DFT results

At the BLYP level, langasite-type STGS shows an electronic permittivity of 3.37.
At the AM05 level, rock-salt thorium mononitride shows a volume of 16.8 Å³ per atom. As measured, it has a volume of 17.07 Å³/atom (diffraction).
According to r²SCAN+rVV10, corrected for spin-orbit coupling, K2ZnSn2Se6 (space group P4/ncc) has a computed band gap of 1.83 eV. As measured, K2ZnSn2Se6 (tetragonal) has a band gap of 1.71 eV.
According to HSEsol, infinite-layer NiLaO2 has a volume of 12.8 Å³ per atom.
According to HSE06+D3, Laves phase Bi2Rb has a lattice constant a of 9.394 Å. Experimentally, it has a = 9.601 Å (C15 Cu2Mg type).
According to HSEsol, α-titanium has a Debye temperature of 509 K. Experiment gives Ti (P63/mmc) a Debye temperature of 420 K (compiled low-temperature limit).
At the HSEsol level, AlTa4C3 MAX phase (remark: the same as without the splitting, since it is a metal in HSEsol) shows a highest phonon at Γ with LO-TO splitting of 714 cm⁻¹.
At the LC-ωPBE level, orthorhombic perovskite lanthanum scandate (on the r2SCAN structure) shows a computed least direct gap of 11.38 eV. Experimentally, LaScO3 (Pnma) has a band gap of 6.0 eV (onset of optical conductivity).
According to OFR2, L12 Rh3Th has a net moment of 0.00 μB per atom.
According to r²SCANh, pyrochlore Os2KO6 has a lattice constant a of 10.062 Å. In the lab, it shows a = 10.099 Å (β-pyrochlore).
According to an optimally tuned hybrid with spin-orbit coupling, PbCl2-type tin(II) chloride (on the r2SCAN+rVV10 structure) has a computed band gap of 4.60 eV. As measured, it has a band gap of 3.9 eV (300 K, diffuse reflectance).
At the LDA level, europium (space group No. 229) shows a lattice constant a of 4.108 Å.
According to revPBE, CuSe3Br (space group No. 53) (remark: it relaxed far from the starting structure) has a volume of 30.7 Å³ per atom. In experiments on it, the volume is 24.80 Å³/atom (diffraction).
At the PBEsol level, celestine (strontium sulfate) shows a lattice constant a of 8.327 Å, a lattice constant b of 5.339 Å and a lattice constant c of 6.858 Å. Experiment gives it a = 8.354, b = 5.346, c = 6.867 Å (diffraction, on the paper's own axes).
At the revPBE level, InSmBa2Te5 (space group No. 36) (remark: 4f levels left out) shows a computed least direct gap of 0.77 eV.
At the vdW-DF3-opt2 level, rock-salt yttrium monosulfide (space group No. 225) shows a volume of 20.7 Å³ per atom. As measured, YS (Fm-3m) has a volume of 20.65 Å³/atom (diffraction).
At the PET-OMAD, harmonic, on a structure that the potential relaxed and DFT didn't level, rock-salt rubidium chloride shows a TO phonon at Γ of 111 cm⁻¹. Measurements on RbCl (Fm-3m) find a zone-centre TO phonon of 118 cm⁻¹ (single crystal, far-infrared absorption).
According to PBEsol, manganese phosphorus trisulfide (space group No. 12) has a volume of 20.1 Å³ per atom.
At the r²SCAN+rVV10 level, Ba2GdInSe5 (space group Cmc21) shows a spin moment of Gd of 6.98 μB.
At the PBE+U level, rutile ferrous fluoride (space group No. 136) shows a bulk modulus of 92 GPa. Experiment gives it a bulk modulus of 100 GPa (rutile, single crystal, 298 K, isothermal, K' fixed at 4.65, X-ray diffraction compression).
At the vdW-DF3-opt2 level, skutterudite Ru4LaP12 shows a volume of 15.6 Å³ per atom.
According to MS2, KYTe2O6 (space group No. 62) has an energy of formation of -1.97 eV per atom.
According to vdW-DF-cx, Mo5Ge3 (space group No. 193) has a volume of 15.1 Å³ per atom.
According to BLYP, CdI2-type magnesium iodide (remark: it relaxed far from the starting structure) has a lattice constant a of 4.312 Å and a lattice constant c of 11.940 Å. As measured, it has a = 4.15 Å (CdI2 type).
At the r²SCANh level, rutile-type osmium dioxide shows a computed band gap of 0.20 eV.
According to r²SCAN+rVV10, cubic zinc telluride has a computed least direct gap of 1.83 eV. When ZnTe (F-43m) is measured, the band gap is 2.25 eV (sphalerite, at Γ).
At the revPBE level, C15 yttrium dialuminide shows an elastic constant C33 of 167 GPa, an elastic constant C44 of 54.6 GPa and an elastic constant C66 of 54.6 GPa.
At the PBE0 level, Ir2EuSi2 (space group No. 139) shows an energy of formation of -1.06 eV per atom.
According to an optimally tuned hybrid with spin-orbit coupling, Tl3PS4 (space group Pnma) (on the r2SCAN+rVV10 structure) has a computed least direct gap of 2.77 eV. Measurements on it find a band gap of 2.0 eV (from S K emission and absorption edges, error 0.2 eV, X-ray emission and absorption).
At the HSE06+D3 level, NaCl-type sodium bromide shows a computed band gap of 5.61 eV. Experiment gives it a band gap of 7.1 eV.
According to PBE, LuCoC2 (space group Amm2) has a volume of 11.5 Å³ per atom.
At the vdW-DF-cx level, CuSO4 (space group Pnma) shows a spin moment of Cu of 0.56 μB. When CuSO4 (Pnma) is measured, the ordered moment is 1 μB (for Cu, roughly, by neutron diffraction).